DFT results

formula	symmetry	case	theory	result	experiment
SrHf(BO3)2(10-14)	R-3	-	r2SCAN	surface formation energy 0.89 J m-2	-
BaZnBi2(105)	I4/mmm	-	r2SCAN	r²SCAN adsorption energy E_ads of molecularly adsorbed H2 -0.15 eV	-
InS (indium monosulfide)	Pnnm	Fe-for-In substitution	the study of a defect (r2SCAN, against HSE06's band edges)	energy of formation of the defect with the Fermi energy at the gap centre, in the growth limit that favours it 1.34 eV	-
wurtzite cadmium(II) sulfide(21-30)	P63mc	-	r2SCAN+rVV10	surface formation energy 0.55 J m-2	-
MnFe6Co5	Cmmm	-	r2SCAN	modulus of rigidity (G) 101 GPa; Young's modulus (Y) 255 GPa	-
Heusler ScPd2Sn(111)	-	-	r2SCAN	surface formation energy 1.41 J m-2	-
rhombohedral PrZnPO(0001)	-	-	the study of adsorption in HSE06+D4 (starting from r2SCAN's structures)	HSE06+D4 adsorption energy of hydrogen 1.68 eV	-
InGa2AlO6	C2/c	interstitial C	r2SCAN, against HSE06's band edges	E_C − E_D 0.82 eV; acceptor ionization energy ΔE_A from the valence band edge 3.40 eV; deepest defect level measured from the nearest band edge 1.87 eV	-
BaZn(CO3)F2	P63/m	-	r2SCAN	volumetric mass density 4.99 g/cm3; energy relative to competing phases -21 meV per atom; cohesive energy per atom 5.25 eV atom⁻¹	-
Li3Ir2Al4	P-3m1	-	r2SCAN	surface energy for the energetically favored orientation and termination 0.58 J m-2; work function ϕ of the energetically favoured termination of the easiest-to-form crystal face 2.92 eV	-
antifluorite potassium selenide	-	-	r2SCAN+rVV10	cell volume per atom 37.0 Å³ per atom	volume = 37.69 Å³/atom (diffraction)
Y2Ir2Ge	Immm	(112) surface	r2SCAN	electron work function 3.60 eV	-